UNiGa5 (space group P4/mmm) was studied in hybrid DFT (HSE06) (remark: not the ground state), where its DOS near EF (about ±0.2 eV) equals 0.279 states/eV per atom and its spin polarization near EF equals -10.60 %. hexagonal epsilon-NbN was studied in DFT (PBEsol), where its DOS near EF (about ±0.2 eV) equals 0.568 states/eV per atom. Sc2PdSb3 (space group P-4m2) was studied in DFT-LDA (remark: doubtful), where its DOS near EF (about ±0.2 eV) equals 0.659 states/eV per atom. Within DFT (r2SCAN), NiFeCo6 (space group Cmmm) is found to have a DOS near EF (about ±0.2 eV) of 0.760 states/eV per atom, a spin polarization near EF of -68.39 %, a GH of 82.13 GPa, an E_Hill of 217.7 GPa, a largest on-site spin moment of 2.941 μ_B and an isotropic Poisson ratio (VRH) of 0.325. TiPtGeSi (space group Pmn21) was studied in DFT (r2SCAN), where its DOS near EF (about ±0.2 eV) equals 0.439 states/eV per atom. HfZrTaSe6 (space group P3m1) (+1% biaxial strain in the (0001) plane) was studied in r2SCAN+rVV10, where its DOS near EF (about ±0.2 eV) equals 0.319 states/eV per atom. B2 VRu (space group Pm-3m) (-1.2% uniaxial strain along [111]) was studied in AM05, where its DOS near EF (about ±0.2 eV) equals 1.588 states/eV per atom, its Fermi-surface average of vF equals 3.120 10⁵ m/s, its energy relative to the unstrained structure equals 1.843 meV/atom and its σ (uniaxial, tension positive) equals -3.738 GPa. Within DFT-LDA, Co4RhNi (space group P-6m2) is found to have a DOS near EF (about ±0.2 eV) of 1.116 states/eV per atom, a spin polarization near EF of -13.18 %, a GH of 125.8 GPa, an E_Hill of 325.5 GPa, an elastic modulus C11 of 447.1 GPa and an elastic modulus C12 of 192.9 GPa. Within hybrid DFT (HSE06), ScRh2Ga (space group Cmcm) is found to have a DOS near EF (about ±0.2 eV) of 0.371 states/eV per atom. PtAl5 (space group P-3m1) was studied in hybrid DFT (HSE06), where its DOS near EF (about ±0.2 eV) equals 0.295 states/eV per atom. FeAl (space group Pm-3m) was studied in DFT-LDA, where its DOS near EF (about ±0.2 eV) equals 1.190 states/eV per atom, its Fermi-surface average of vF equals 3.090 10⁵ m/s, its spin polarization near EF equals -55.39 % and its largest on-site spin moment equals 0.611 μ_B. In the lab, it shows an ordered moment of 0 μB (for Fe). Pb2HgSnTe4 (space group P2/m) was studied in DFT-LDA, where its DOS near EF (about ±0.2 eV) equals 0.262 states/eV per atom. HfTi5C4 (space group P3m1) (at 4 GPa) was studied in hybrid DFT (HSE06), where its DOS near EF (about ±0.2 eV) equals 0.208 states/eV per atom. Within optB88-vdW, Ag2Cd2InGa (space group Pm) (+2.4% biaxial strain in the (001) plane) is found to have a DOS near EF (about ±0.2 eV) of 0.327 states/eV per atom. Within mBEEF, VRe8 (space group I4/mmm) is found to have a DOS near EF (about ±0.2 eV) of 0.925 states/eV per atom. Nb4GaC2P (space group P-6m2) (at 3 GPa) was studied in TM, where its DOS near EF (about ±0.2 eV) equals 0.366 states/eV per atom. Within DFT (PBEsol), Cr6GaP (space group Pm-3) is found to have a DOS near EF (about ±0.2 eV) of 0.651 states/eV per atom, a GH of 150.4 GPa, an E_Hill of 378.3 GPa, an elastic modulus C11 of 485.6 GPa, an elastic modulus C12 of 146.8 GPa and an elastic modulus C44 of 139.0 GPa. Fe5Ga2Si (space group I4/mmm) (-1.5% biaxial strain in the (001) plane) was studied in DFT (PBEsol), where its DOS near EF (about ±0.2 eV) equals 0.710 states/eV per atom, its spin polarization near EF equals 48.82 %, its largest on-site spin moment equals 2.101 μ_B, its E_MCA (positive: easy axis, negative: easy plane) equals 0.024 meV/atom, its uniaxial magnetocrystalline anisotropy constant Ku (positive for easy axis) equals 0.351 MJ/m³ and its atomic orbital magnetic moment (most magnetic element) equals 0.005 μ_B. Within HISS, SnSeTe (space group Immm) (at 4.5 GPa) is found to have a DOS near EF (about ±0.2 eV) of 0.110 states/eV per atom. V5W2Cr (space group I4/mmm) was studied in rMS-RPBEl, where its DOS near EF (about ±0.2 eV) equals 1.133 states/eV per atom. PuSi3 (space group Pm-3m) was studied in hybrid DFT (HSE06) (remark: not the ground state; doubtful), where its DOS near EF (about ±0.2 eV) equals 0.414 states/eV per atom, its GH equals 54.52 GPa, its E_Hill equals 137.8 GPa, its elastic modulus C11 equals 191.7 GPa, its elastic modulus C12 equals 49.70 GPa and its elastic modulus C44 equals 45.64 GPa. YbPd3B2 (space group P6/mmm) was studied in DFT (r2SCAN) (remark: doubtful: two programs disagree under PBEsol), where its DOS near EF (about ±0.2 eV) equals 0.359 states/eV per atom. ZrHf2Se4Te2 (space group P3m1) was studied in rev-vdW-DF2, where its DOS near EF (about ±0.2 eV) equals 0.227 states/eV per atom. Rh4CuAl3 (space group R-3m) (+0.5% uniaxial strain along [1-100]) was studied in optB88-vdW, where its DOS near EF (about ±0.2 eV) equals 0.360 states/eV per atom. Within vdW-DF-C09, HfMgTi2Sb2 (space group I4mm) (remark: doubtful: the average over energy may be far from the value at the Fermi level itself, and can even change the other way) is found to have a DOS near EF (about ±0.2 eV) of 0.905 states/eV per atom. Within DFT (r2SCAN), TiVAl (space group I4mm) is found to have a DOS near EF (about ±0.2 eV) of 0.733 states/eV per atom, a Fermi-surface average of vF of 2.400 10⁵ m/s, a spin polarization near EF of -23.96 % and a largest on-site spin moment of 1.689 μ_B. Ti3Cu4 (space group I4/mmm) (-1.6% uniaxial strain along [001]) was studied in DFT (r2SCAN), where its DOS near EF (about ±0.2 eV) equals 0.392 states/eV per atom, its spin polarization near EF equals -8.14 %, its largest on-site spin moment equals 0.382 μ_B, its energy relative to the unstrained structure equals 1.896 meV/atom and its σ (uniaxial, tension positive) equals -2.523 GPa. When unstrained Ti3Cu4 (I4/mmm) is measured, the ordered moment is 0.17 μB (single crystal, for Ti, 5 K, single-crystal neutron diffraction). Within MS-B86bl, Hf2Mn3Ir (space group R-3m) (spins parallel) is found to have a DOS near EF (about ±0.2 eV) of 0.836 states/eV per atom, a spin polarization near EF of 16.13 % and a largest on-site spin moment of 1.838 μ_B. Within DFT-LDA, Ni3Sn-type Mn3Sn is found to have a DOS near EF (about ±0.2 eV) of 0.977 states/eV per atom, a spin polarization near EF of -36.51 % and a largest on-site spin moment of 3.040 μ_B. In experiments on it, the ordered moment is 3 μB (hexagonal, AB-stacked breathing kagome, for Mn, neutron diffraction). Within DFT (PBEsol), ZrTi4Ir (space group C2/m) (+0.75% biaxial strain in the (001) plane) is found to have a DOS near EF (about ±0.2 eV) of 1.220 states/eV per atom, an energy relative to the unstrained structure of 0.991 meV/atom and a mean in-plane stress σ∥ (positive = tensile) of 1.661 GPa. Sc4Ag2MgAl (space group R-3m) (+2.25% uniaxial strain along [11-20], other dimensions held) was studied in DFT (r2SCAN), where its DOS near EF (about ±0.2 eV) equals 0.841 states/eV per atom, its energy relative to the unstrained structure equals 4.258 meV/atom and its σ (uniaxial, tension positive) equals 2.887 GPa. Hf2Zr2Al3 (space group P6/mmm) (+2% biaxial strain in the (0001) plane, other dimensions held) was studied in DFT (PBEsol), where its DOS near EF (about ±0.2 eV) equals 0.520 states/eV per atom, its energy relative to the unstrained structure equals 12.19 meV/atom and its mean in-plane stress σ∥ (positive = tensile) equals 5.163 GPa.